Computed values

## Y2ScRh3 intermetallic, film with its surfaces parallel to the (010) planes, around 14 Å thick, {110} surface in the parent cubic setting, substitutional Ir on the outermost Rh sites
HSE06 results
density of states within about 0.2 eV of the Fermi energy: 0.426 states/eV per atom

## strontium aluminum arsenide Sr3Al2As4 (C2/c), Cd-on-Al substitution (Cd_Al), 1-in-8 replacement
r2SCAN results
substitution energy E_sub: 1.50 eV

## MgRh2Ga4 intermetallic (P42/mnm), neutral Ga vacancy (V_Ga), 28-atom cell, μi = μi(pure element)
PBEsol results
ΔEf: 1.67 eV

## Al3BNAs2P (Cm)
r2SCAN results
E_mix (ref. Al3BNP3 and Al3BNAs3, both Cm): -18.59 meV/atom

## Ge4Se3Te (P21/m)
GW (G0W0@PBEsol) results
calculated smallest direct gap: 0.945 eV

## barium palladium boride BaPd4B (Pnma), Pt-on-Pd substitution (Pt_Pd) (11-fold site), 1-in-16 replacement
HSE06 results
density of states within about 0.4 eV of the Fermi energy: 0.229 states/eV per atom

## gamma2-Mn5Al8 (R3m), Cr-on-Al substitution (Cr_Al) (next to 9 Al and 3 Mn), 1-in-16 replacement
r2SCAN results
remark: doubtful: the cells may be in different spin or electronic states, so their differences needn't come from the stated change
density of states within about 0.4 eV of the Fermi energy: 0.511 states/eV per atom
spin polarisation near the Fermi level: -19.97 %
cell spin magnetic moment: 20.07 Bohr magnetons
largest single-site spin moment (m_max): 3.564 Bohr magnetons

## Pd2AgSn8 intermetallic (C2/m)
TM results
remark: doubtful: it includes the strain energy of another functional's geometry
enthalpy of formation: -0.20 eV per atom

## Au5Ag6Cu intermetallic (Immm)
PBEsol results
bulk modulus B: 145 GPa

## strontium aluminum titanium oxide SrAl2TiO6 (C2/c)
LDA results
calculated band-gap energy: 3.98 eV

## chromium nitride Cr3N (P312), neutral Cr on the N site (Cr_N), N-rich case, periodic cell with 24 atoms
r2SCAN+rVV10 results
remark: doubtful: it includes the strain energy of another functional's geometry
ΔEf: 5.82 eV

## CaScAuTe3 (P21/m), (010) surface, 10.3 Å film
PBEsol results
VBM depth below vacuum: 4.51 eV

## Au4Si, (110) film, about 8 Å thick
HSE06 results
remark: doubtful: this k-mesh is coarse for a metal
work function Φ: 4.44 eV

## Be6NiZn intermetallic (R-3m), Al-on-Be substitution (Al_Be) (next to 10 Be, 1 Ni and 3 Zn), 1-in-24 replacement
HSE06 results
remark: doubtful
substitution energy E_sub: 0.52 eV

## YTaN2O (Pmc21), (010) surface, t_film = 18.4 Å
vdW-DF3-opt2 results
calculated smallest direct gap: 2.442 eV
lab value: bulk YTaN2O (alloy, Pnma): band gap 2.1 eV (diffuse reflectance)

## Cs3K3H4F2 (C2)
r2SCAN results
V/N: 25.9 Å³/atom

## ScTi3, (001) film, about 9 Å thick ({0001} on the underlying hexagonal axes), with La for the outermost Sc
v2-sregTM results
work function Φ: 3.30 eV

## scandium palladium silicide ScPdSi (P31m)
r2SCAN results
density of states within about 0.4 eV of the Fermi energy: 0.492 states/eV per atom

## TaVMo6 intermetallic (P4/mmm), Sc-on-Ta substitution (Sc_Ta), 1-in-4 replacement
HSE06 results
remark: doubtful: it includes the strain energy of another functional's geometry
substitution energy E_sub: 1.30 eV

## Mg2Cr2Fe4B7C (Fmm2), middle impurity pair
SevenNet-l3i5 (machine-learned potential) results
E(pair) − E(isolated defects): -0.089 eV

## discandium carbide (P-3m1), (11-20) surface, t_film = 11.5 Å
PBEsol results
specific surface energy: 1.72 J/m^2

## Y3NiIn5 intermetallic, film with its surfaces parallel to the (10-10) planes, approximately 13 Å thick, indexed in the ordered unit cell, with Ga on the outermost In sites
PBEsol results
calculated band-gap energy: 0.00 eV

## NbRhNi4 intermetallic (F-43m), Pd-on-Rh substitution (Pd_Rh), 1-in-4 replacement
r2SCAN results
lattice parameter along the a axis: 6.606 Å
average bond length at the dopant site (16 nearest neighbors): 2.779 Å
change in average atomic volume: 0.352 %

## HfTiN2 (P63/mmc), neutral Ti vacancy, 32-atom cell
r2SCAN+SOC results
density of states within about 0.4 eV of the Fermi energy: 0.200 states/eV per atom

## indium aluminum antimonide In4AlSb5 (F222), Si-on-In substitution (Si_In) (site 2 of 2), 1-in-12 replacement
r2SCAN+D4 results
remark: doubtful
substitution energy E_sub: 1.69 eV

## Ag2HgSiS4 (Pmn21)
TASK results
calculated largest energy gap near the Fermi level: 1.510 eV
calculated occupied-unoccupied gap: 1.510 eV

## Ti3S5Te (P3m1), P substituting for Te, 1 in 4
HSE06+D3(BJ) results
substitution energy E_sub: 0.77 eV

## SrIn2Ge2O8 (P-3)
r2SCAN results
remark: doubtful
hole eff. mass (directional harmonic avg.): 6.509 mₑ

## Hf2TiS4Se2 (C2/m), free-standing 2D crystal, 2 ML
HSE12s results
calculated smallest direct gap: 1.210 eV

## Zr4C2SO (C2/m)
PBEsol results
V/N: 13.7 Å³/atom

## Pt3AuZn4 intermetallic (P4/mmm), (110) surface, t_film = 8.1 Å
SevenNet-l3i5 (machine-learned potential) results
specific surface energy: 1.42 J/m^2

## Al4PAs2Sb (I-42m)
r2SCAN+rVV10 results
conduction-band effective mass: 0.26 mₑ